First-principles data

Experimentally, ZrCu2Zn (Fm-3m) has a volume of 14.75 Å³/atom (diffraction). We ran DFT-LDA on cubic ZrCu2Zn intermetallic (space group Fm-3m, cubic) and found that its atomic volume is 14 A^3/atom.
When Sc2Zr2CoNiZn2 (space group I4mm) (at 8 GPa) is calculated with DFT (PBEsol), the atomic volume is 16 A^3/atom.
When orthorhombic Si2CGe (space group Pmn2_1, orthorhombic) (-1.2% uniaxial strain along [010]) is calculated with BEEF-vdW, the atomic volume is 15 A^3/atom.
We ran SG4 on orthorhombic CsMgZn3As3 (cesium magnesium zinc arsenide) (space group Pmm2, orthorhombic) and found that its atomic volume is 23 A^3/atom.
When cubic TiAg2In intermetallic (space group Fm-3m, cubic) is calculated with PET-OMAD-S (machine-learned potential), the atomic volume is 17 A^3/atom.
We ran rVV10 on TaNbTiSnS8 (space group P-1) and found that its atomic volume is 21 A^3/atom.
We ran optPBE-vdW on rhombohedral Ag2ScInBr6 (silver scandium indium bromide) (space group R3, rhombohedral) and found that its atomic volume is 31 A^3/atom.
We ran DFT (PBEsol) on orthorhombic Sc2Zr2SiGe3As4 (space group Fmm2, orthorhombic) and found that its atomic volume is 18 A^3/atom.
When tetragonal Au3Pd2 intermetallic (space group I4/mmm, tetragonal) is calculated with PET-OMAD-S (machine-learned potential), the atomic volume is 16 A^3/atom.
When hexagonal Zr4AuSnC2 (zirconium gold tin carbide) (space group P-6m2, hexagonal) is calculated with r2SCAN+D3(BJ)+SOC, the atomic volume is 17 A^3/atom.
We ran DFT (r2SCAN) on AgRhSe2 (space group R3m) and found that its atomic volume is 20 A^3/atom.
When orthorhombic Zr3Co4Ge4 (zirconium cobalt germanide) (space group Immm, orthorhombic) is calculated with r2SCAN+rVV10, the atomic volume is 15 A^3/atom.
We ran DFT (PBEsol) on MgLa2SnO6 (space group R-3) and found that its atomic volume is 13 A^3/atom.
We ran r2SCAN+rVV10 on Ti3S4Te2 (space group P-3m1) and found that its atomic volume is 22 A^3/atom.
When tetragonal ordered W1.5Mo1.5Al (space group P-4m2, tetragonal) is calculated with EAM (force field) (remark: doubtful: it relaxed to a cell whose proportions differ from the given one's by over 8%), the atomic volume is 16 A^3/atom.
When monoclinic Sn5SiC6 (space group Cm, monoclinic) is calculated with hybrid DFT (HSE06), the atomic volume is 15 A^3/atom.
We ran DFT (r2SCAN) on CsMg2Cd2Bi3 (space group P4mm) and found that its atomic volume is 34 A^3/atom.
When rhombohedral ordered In0.2Al0.8N (space group R-3m, rhombohedral) (at 12 GPa) is calculated with DFT (r2SCAN), the atomic volume is 9 A^3/atom.
When trigonal Ba2SrZr3O9 (barium strontium zirconium oxide) (space group P3m1, trigonal) is calculated with DFT (PBEsol), the atomic volume is 14 A^3/atom.
We ran PET-MAD-S 1.6 (machine-learned potential) on monoclinic MgCd3Te3Se (space group Pm, monoclinic) and found that its atomic volume is 33 A^3/atom.
We ran DFT (r2SCAN) on triclinic Zn3HgW2O8 (zinc mercury tungsten oxide) (space group P1, triclinic) (-1.2% uniaxial strain along [001]) and found that its atomic volume is 14 A^3/atom.
We ran hybrid DFT (HSE06) on tetragonal TiAg3 intermetallic (space group I4/mmm, tetragonal) and found that its atomic volume is 17 A^3/atom.
When LaPtGe2Si (space group I4mm) is calculated with DFT (r2SCAN), the atomic volume is 20 A^3/atom.
When rhombohedral Zr2VRe intermetallic (space group R-3m, rhombohedral) is calculated with DFT (PBEsol), the atomic volume is 18 A^3/atom.